Calculated properties

Q: What does HSE give for silver aluminate (space group I-42d, #122)?
A: The theoretical band gap is 2.3 eV.
Experiment gives AgAlO2 (Pna21) a band gap of 2.83 eV.

Task: estimate the r2SCAN+DMFT at 600 K with a fixed double counting result for LiMgSc3V2N6 (space group R3m, #160) (double counting: fixed, bands: r2scan, kelvin: 600).
Answer: magnetic-ion character at the poorer band edge in DMFT, set to 0 if gapless or if a wide band determines the gap 0.00 %